Calculated properties

Calculations on Co3Ag2Ru3 (space group #156) with PET-OMat-S (machine-learned potential) (remark: not the ground state) yield a volume of 14 Å3/atom.
Calculations on AlBN2 (space group #115) (-0.75% (110) biaxial strain) with PET-MAD-S 1.6 (machine-learned potential) yield a volume of 8 Å3/atom.
Calculations on ordered Ge0.75Si0.25 (space group #166) with GFN1-xTB (tight binding) yield a volume of 24 Å3/atom.
With MACE-MPA-0+D3(BJ) (machine-learned potential), we obtain for Ca3BeN2O (space group #123) a volume of 14 Å3/atom.
Calculations on CuAlS2 (space group #194) (+1.2% strain applied along the [11-20] axis) with vdW-DF-C09 yield a volume of 19 Å3/atom. In the lab, unstrained CuAlS2 (I-42d) shows a volume of 18.57 Å³/atom (diffraction).
With SevenNet-l3i5 (machine-learned potential), we obtain for ordered AlTe0.5Se0.5 (space group #5) a volume of 22 Å3/atom.
Calculations on Cu2CdSiS2Te2 (space group C2) (-2% uniaxial strain along [001]) with DFT-PBEsol yield a volume of 22 Å3/atom.
Calculations on InS (space group #58) with N12 yield a volume of 25 Å3/atom. In experiments on it, the volume is 23.29 Å³/atom (diffraction).
Calculations on TaVWRu (space group #99) (-1.5% strain applied along the [110] axis) with DFT-PBEsol yield a volume of 15 Å3/atom.
With DFT-PBEsol, we obtain for InPS (space group #11) a volume of 20 Å3/atom.
With DFT-HSE06, we obtain for La6Te4SO (space group C2/m) (at 2 GPa) a volume of 28 Å3/atom.
With DFT-r2SCAN, we obtain for Ti3Ir2NiAl3 (space group P-62m) a volume of 15 Å3/atom.
With DFT-HSE06, we obtain for Cs2HfBr2I4 (space group #12) a volume of 45 Å3/atom.
With HSE12s, we obtain for Rh2PtCu2Al3 (space group Cmm2) a volume of 13 Å3/atom.
With DFT-PBEsol, we obtain for Cu3VS3Se (space group #160) a volume of 19 Å3/atom.
With DFT-PBEsol, we obtain for HfNbCN (space group #109) a volume of 11 Å3/atom.
With MACE-MPA-0+D3(BJ) (machine-learned potential), we obtain for Ba3SSe2 (space group #164) a volume of 35 Å3/atom.
With SevenNet-0 (machine-learned potential), we obtain for ZnTiO3 (space group #2) a volume of 15 Å3/atom.
With r²SCAN+D3(BJ), we obtain for SBr (space group #41) (at 6 GPa) a volume of 22 Å3/atom. Experimentally, SBr (Aea2) at ambient pressure has a volume of 30.02 Å³/atom (diffraction).
With DFT-PBEsol, we obtain for ScZrSi2As2 (space group #99) a volume of 18 Å3/atom.
With B1WC, we obtain for ZnMoO4 (space group #88) (at 12 GPa) a volume of 10 Å3/atom. When ZnMoO4 (P-1) at ambient pressure is measured, the volume is 14.27 Å³/atom (diffraction).
With DFT (LDA), we obtain for HfSnSe2Te2 (space group #156) a volume of 27 Å3/atom.
With DFT-PBEsol, we obtain for Sn2Ge5C (space group #35) (+1.6% (100) biaxial strain) a volume of 23 Å3/atom.
With PET-MAD-S 1.6 (machine-learned potential), we obtain for GaAlB2P4 (space group #38) (-3% (001) biaxial strain) a volume of 15 Å3/atom.